With DFT (r2SCAN), we obtain for the monoclinic Cd$_{4}$S$_{3}$Te (010) surface [Cm] (slab thickness = 10.6 Å) a calculated smallest direct gap of 1.912 eV.
Calculations on monoclinic PtCu$_{3}$Ni$_{4}$Co$_{2}$ [C2] with EAM (force field) yield a transverse speed of sound in a polycrystal of 2.558 km/s and an elastic Debye temperature of 379.5 K.
Calculations on a gallium-on-cobalt substitution (site 2 of 2) in hexagonal Co$_{3}$Ru$_{7}$ [P$\bar{6}$m2] (dopant: Ga, 11.1%) with vdW-DF2 yield a density of states within about 0.4 eV of the Fermi level of 1.081 states/eV per atom, a spin polarisation near the Fermi level of -6.62 %, a net spin moment of the cell of 8.233 μB and a largest spin moment on one atom of 1.091 μB.
Calculations on the (001) surface of TiNiAl2 [Cmcm] (9.4 Å film) with DFT (r2SCAN) yield a surface energy of 2.34 J/m².
With hybrid DFT (HSE06), we obtain for a neutral vacant yttrium site in tetragonal CoYBN [P4/nmm] (32-atom host supercell, chemical potentials taken from the elemental phases) (remark: doubtful: it includes the strain energy of another functional's geometry) a formation energy of 6.13 eV.
With DFT-LDA, we obtain for a neutral vacant silver site (site 2 of 2) in monoclinic AgS$_{2}$ [Cc] (36-atom simulation cell, S-rich chemical potentials) (remark: doubtful: it includes the strain energy of another functional's geometry) a formation energy of 0.91 eV.
Calculations on a gallium-on-aluminum substitution in tetragonal Al$_{2}$Ag$_{6}$La [P4/mmm] (1 in every 8 substituted) with PET-OMat-S (machine-learned potential) yield a substitution energy of -0.14 eV.
Calculations on a cadmium-on-titanium substitution in orthorhombic Ti$_{2}$CaO$_{4}$ [Cmcm] (1 in every 12 substituted) with DFT-LDA yield a density of states within about 0.4 eV of the Fermi level of 0.416 states/eV per atom.
Calculations on a neutral Mg-on-Rh antisite in MgRhIn2 [Cmcm] (24-atom cell, from the pure elements) with BEEF-vdW (remark: doubtful: it includes the strain energy of another functional's geometry) yield a formation energy of 2.02 eV.
With DFT (r2SCAN), we obtain for tetragonal Ir$_{2}$ErSi$_{2}$ [I4/mmm] a density of states within about 0.2 eV of the Fermi level of 0.489 states/eV per atom, a spin polarisation near the Fermi level of -41.27 % and a largest spin moment on one atom of 2.767 μB. Experiment gives Ir2ErSi2 (I4/mmm) an ordered moment of 8.76 μB (for Er, neutron diffraction and Mössbauer study).
With DFT (PBEsol), we obtain for the tetragonal Y$_{2}$Sb (100) surface [I4/mmm] (slab thickness = 6.6 Å) a density of states within about 0.2 eV of the Fermi level of 1.295 states/eV per atom.
With DFT (r2SCAN), we obtain for the tetragonal Zn$_{2}$Rh$_{3}$Mo (101) surface [P4/mmm] (slab thickness = 8.2 Å) a work function of 4.30 eV.
Calculations on a nitrogen-on-carbon substitution (next to 4 Si) in orthorhombic TiSi$_{4}$C$_{5}$ [Imm2] (1 in every 25 substituted) with hybrid DFT (HSE06) yield a substitution energy of -0.70 eV.
Calculations on orthorhombic Al$_{2}$Ni$_{5}$CoNb$_{4}$ [Amm2] with optB88-vdW yield a density of states within about 0.4 eV of the Fermi level of 1.248 states/eV per atom.
With PBEsol+D3, we obtain for a sheet of GaAlS3 [Cmc21] (2 layers) a hole mass (harmonic mean over directions) of 1.711 m_e.
Calculations on the orthorhombic YB (100) surface [Cmcm] (slab thickness = 7.0 Å) with hybrid DFT (HSE06) yield a density of states within about 0.2 eV of the Fermi level of 0.457 states/eV per atom.
With DFT (r2SCAN), we obtain for the (001) surface of HgP2 [P43212] (9.8 Å film) a calculated smallest direct gap of 1.619 eV.
Calculations on the orthorhombic AgPS (100) surface [Pnma] (slab thickness = 17.7 Å) with MS-B86bl yield an ionization energy of 4.46 eV.
Calculations on a neutral vacant rhodium site in half-Heusler RhThSb (periodic cell with 24 atoms) with DFT (r2SCAN) yield a mean outward shift of the defect site's first shell of neighbours of -0.021 Å and a largest shift of a host atom of 0.093 Å.
Calculations on Sn substituting for Rh in Sr3InRhO6 [R-3c] (1 in 4) with DFT (PBEsol) yield a calculated widest gap near the Fermi level of 1.184 eV and a calculated gap between filled and empty levels of 0.000 eV.
With MS0, we obtain for the (001) surface of Sc2TiMnSi2 [P-4m2] (7.0 Å film) (remark: doubtful) a density of states within about 0.2 eV of the Fermi level of 0.637 states/eV per atom, a spin polarisation near the Fermi level of 22.33 % and a largest spin moment on one atom of 2.372 μB.
With DFT (r2SCAN), we obtain for monoclinic NiPtPdCo$_{6}$ [Cm] a magnetic moment of 1.40 μB per atom.
Calculations on Cd2ZnSeTe2 [I-4m2] with PET-MAD-S 1.6 (machine-learned potential) yield a formation energy of -0.64 eV per atom.
Calculations on the (110) surface of La2OSe2 [Cmc21] (16.1 Å film) with DFT (r2SCAN) yield a surface energy of 0.90 J/m².